Q: What does PET-MAD-S 1.6 (machine-learned potential) give for high quartz (silica) (+1.6% (0001) biaxial strain)?
A: The average volume per atom is 13.8 Å³/atom.
In experiments on unstrained SiO2 (P6222), the volume is 13.23 Å³/atom (diffraction).

Q: What does PBE+U give for SmGdB12 (#123)?
A: The average volume per atom is 9.9 Å³/atom.

Q: What does DFT (LDA) give for GaBNAs (#156)?
A: The average volume per atom is 13.7 Å³/atom.

Task: estimate the DFT-PBE result for Cr2OSe (P-4m2) (remark: not the ground state).
Answer: magnetic moment per atom 1.45 Bohr magnetons per atom

Q: What does HSE06@PBE give for SiZr2GeO8 (#25)?
A: The theoretical minimum direct energy gap is 3.215 eV.

Q: What does DFT-PBE give for MoLaKO4 (#107)?
A: The magnetic moment per atom is 0.21 Bohr magnetons per atom.

Q: What does LAK give for β-silicon nitride (P63/m symmetry prior to optimization)?
A: The theoretical minimum direct energy gap is 5.587 eV.
Measurements on Si3N4 (cubic spinel, Fd-3m) find a band gap of 4.8 eV (powder, soft X-ray absorption and emission spectroscopy).

Task: estimate the DFT (LDA) result for titanium orthosilicate (#65).
Answer: arithmetic mean of the Voigt and Reuss shear moduli 153.1 GPa, Hill Young's modulus EH 387.8 GPa, Poisson's ratio (Hill) 0.267, longitudinal wave velocity of the polycrystalline aggregate 10.54 km/s and aggregate shear-wave velocity VS 5.947 km/s

Q: What does PET-OMat-S (machine-learned potential) give for CsCdClI2 (Pmmm)?
A: The ΔHf is -1.23 eV per atom.

Q: What does DFT-PBE give for In2RuLi (#225) (+1.5% (110) biaxial strain) (remark: doubtful: the differences between the cells may be largely numerical noise or rounding; without LO-TO splitting)?
A: The highest phonon wavenumber at q = 0 (without LO–TO splitting) is 349 cm⁻¹.

Q: What does DFT-PBE give for InGaP2 (P3m1) (+1.5% biaxial strain in the (0001) plane)?
A: The perpendicular strain ε⊥ along the (0001) normal is -0.598 %.

Task: estimate the MACE-MPA-0 (machine-learned potential) result for Nb3TaAs2N2 (#8) (remark: doubtful: it relaxed to a cell whose proportions differ from the given one's by over 8%).
Answer: bulk modulus K 200 GPa

Task: estimate the DFT-r2SCAN result for A15 PtTi3 (uniaxial strain ∥ [111]: -1.5%).
Answer: theoretical band gap 0.00 eV
In experiments on unstrained PtTi3 (A15, Pm-3n), the band gap is 0 eV (a metal, no gap).

Task: estimate the DFT-r2SCAN result for ZnSnSi2O6 (#15) (+0.75% (100) biaxial strain).
Answer: cell length a 10.80 Å, b 9.683 Å, unit-cell edge length c 5.481 Å, mass density 4.157 g/cc, average nearest-neighbour interatomic distance 1.708 Å and distance from silicon to the closest atom in its first coordination shell 1.612 Å

Task: estimate the DFT-PBEsol result for chalcopyrite copper gallium diselenide (#122) (+1.6% (001) biaxial strain).
Answer: cell length a 5.664 Å, unit-cell edge length c 10.87 Å, mass density 5.549 g/cc, average nearest-neighbour interatomic distance 2.409 Å, distance from gallium to the closest atom in its first coordination shell 2.442 Å and d_max from Ga to its first coordination shell 2.442 Å
When unstrained CuGaSe2 (chalcopyrite, I-42d) is measured, a = 5.6 Å (X-ray diffraction) and the density is 5.56 g/cm³.

Q: What does PET-OMAD-S+D3(BJ) (machine-learned potential) give for In4As3Sb (#8) (uniaxial strain ∥ [100]: -0.8%)?
A: The average volume per atom is 28.7 Å³/atom.

Q: What does DFT-PBEsol give for Sn2SSe (#166) (pressurized to 0.5 GPa)?
A: The lowest zone-centre optic mode frequency (negative when imaginary) is 44.72 cm⁻¹.

Task: estimate the DFT-r2SCAN result for PdNdCd (#189).
Answer: electronic density of states near the Fermi level (within about 0.2 eV) 1.308 states/eV per atom, spin polarization near the Fermi level 56.20 % and largest atomic spin magnetic moment 3.397 μ_B

Q: What does DFT-PBE give for yttrium platinum bismuthide (#216) (uniaxial strain ∥ [111]: +2%)?
A: The E_strained − E_unstrained is 3.115 meV per atom and the uniaxial normal stress (compression negative) is 2.031 GPa.

Task: estimate the SevenNet-l3i5 (machine-learned potential) result for AgMg2GaS4 (Pmn21).
Answer: average volume per atom 22.6 Å³/atom

Q: What does DFT-PBE give for PdW (#123)?
A: The electronic density of states near the Fermi level (within about 0.4 eV) is 0.820 states/eV per atom, the arithmetic mean of the Voigt and Reuss shear moduli is 109.4 GPa, the Hill Young's modulus EH is 287.3 GPa, the elastic modulus C11 is 523.6 GPa, the elastic modulus C12 is 75.68 GPa and the elastic modulus C13 is 179.4 GPa.

Q: What does SevenNet-l3i5 (machine-learned potential) give for La2ScIn9 (P-3m1) (+3% biaxial strain in the (0001) plane, other dimensions held)?
A: The E_strained − E_unstrained is 13.60 meV per atom and the average in-plane stress (tensile positive) is 2.564 GPa.

Q: What does DFT-r2SCAN give for GeSi3C3Sn (#8) (+2.25% (001) biaxial strain)?
A: The electronic density of states near the Fermi level (within about 0.2 eV) is 0.031 states/eV per atom, the E_strained − E_unstrained is 13.35 meV per atom and the average in-plane stress (tensile positive) is 6.665 GPa.

Q: What does DFT (LDA) give for KCsO (#216) (+0.8% (111) biaxial strain)?
A: The cell length a is 6.596 Å, the mass density is 4.354 g/cc, the average nearest-neighbour interatomic distance is 2.804 Å, the distance from oxygen to the closest atom in its first coordination shell is 2.787 Å, the d_max from O to its first coordination shell is 2.879 Å and the perpendicular strain ε⊥ along the (111) normal is -1.532 %.